Simulation summary

Crystal; Space group; Case; Functional; Remark; Highest Γ-point phonon frequency [cm^-1]; measured
cubic HgTe (mercury(II) telluride); #216; at 2 gigapascals; Stillinger-Weber (force field); without LO-TO splitting; 178; HgTe (zinc blende, F-43m): highest zone-centre phonon = 116 cm⁻¹ (film, 1.5 K, resonant Raman scattering)
2H-tungsten(IV) selenide; #194; -4.5% axial strain in the [0001] direction; PBE+D3(BJ); without LO-TO splitting; 310; unstrained WSe2 (P63/mmc): highest zone-centre phonon = 310 cm⁻¹ (resonant Raman scattering)
tetragonal LaYV2O6; #123; -; PET-OMat-S (machine-learned potential); without LO-TO splitting; 736; -
hexagonal Be (beryllium); #194; -; PBEsol; without LO-TO splitting; 699; -
hexagonal WMo3Se8; #187; -0.5% axial strain in the [1-100] direction; PBE+D3(BJ); without LO-TO splitting; 350; -
tetragonal CrTaC2; #123; -; PBE; without LO-TO splitting; 640; -
hexagonal WMoS2Se2; #187; ε_biax = +3% in the (0001) plane, all other strains zero; GFN1-xTB (tight binding); "doubtful: it relaxed to a cell whose proportions differ from the given one's by over 8%; without LO-TO splitting"; 381; -
rhombohedral LiBiO3 (lithium bismuthate); #167; -; SevenNet-0 (machine-learned potential); without LO-TO splitting; 573; -
wurtzite indium monophosphide; -; +6.75% shear deformation between [11-20] and [1-100]; PET-OMat-S (machine-learned potential); without LO-TO splitting; 311; unstrained InP (zinc blende (B3), F-43m): highest zone-centre phonon = 306.9 cm⁻¹ (confocal micro-Raman)
IrO2; P42/mnm; -3% uniaxial strain along [110]; optB88-vdW; without LO-TO splitting; 810; unstrained IrO2 (rutile, P42/mnm): highest zone-centre phonon = 752 cm⁻¹ (Raman scattering)
hexagonal MoCrAlC; #186; -; MACE-MPA-0 (machine-learned potential); without LO-TO splitting; 492; -
tetrataenite (NiFe); -; at 3 gigapascals; PET-OMat-S (machine-learned potential); without LO-TO splitting; 294; -
rhombohedral Ti2Si; #166; -; rev-vdW-DF2; without LO-TO splitting; 407; -
Pb2BiTaO6; P4/mmm; -; MACE-MPA-0 (machine-learned potential); without LO-TO splitting; 759; -
trigonal Al2AsSb; #156; -; PBE; without LO-TO splitting; 345; -
tetragonal ZrNbN2; #123; -; r2SCAN; without LO-TO splitting; 516; -
YNbO4; Cmmm; -; PET-OMat-S (machine-learned potential); without LO-TO splitting; 757; YNbO4 (M fergusonite (monoclinic), C2/c): highest zone-centre phonon = 815 cm⁻¹ (powder, Raman-active modes only, Raman spectroscopy)
ZrSiCSn; P3m1; -; MACE-MPA-0 (machine-learned potential); without LO-TO splitting; 692; -
monoclinic W4Nb3; #12; -; MACE-MPA-0 (machine-learned potential); without LO-TO splitting; 261; -
CuAu-type InGaP2; -; -; PW91; without LO-TO splitting; 326; InGaP2 (alloy, F-43m): highest zone-centre phonon = 372 cm⁻¹ (infrared transmission)
trigonal RuCoNiSi6; #156; -; SevenNet-l3i5 (machine-learned potential); without LO-TO splitting; 406; -
rhombohedral Sn2SSe; #166; in the Pb2SSe lattice; PBEsol; without LO-TO splitting; 164; -
tetragonal Sc2Ru3Cu3C2; #115; -; PET-OMat-S (machine-learned potential); without LO-TO splitting; 653; -
rhombohedral NaHNb2O6; #146; -; SevenNet-0 (machine-learned potential); without LO-TO splitting; 1375; -